When LiNi [P-6m2] is calculated with r2SCAN, the average volume per atom is 11.0 A^3/atom.
In experiments on SrH2 (Pnma), the volume is 14.93 Å³/atom (293 K, diffraction). We ran r2SCAN on strontium hydride [Fm-3m] and found that its average volume per atom is 16.8 A^3/atom.
When Pd15Al16 [Fm-3m] is calculated with r2SCAN, the average volume per atom is 14.5 A^3/atom.
We ran r2SCAN+rVV10 on YTe2 [P4/nmm] and found that its average volume per atom is 28.9 A^3/atom.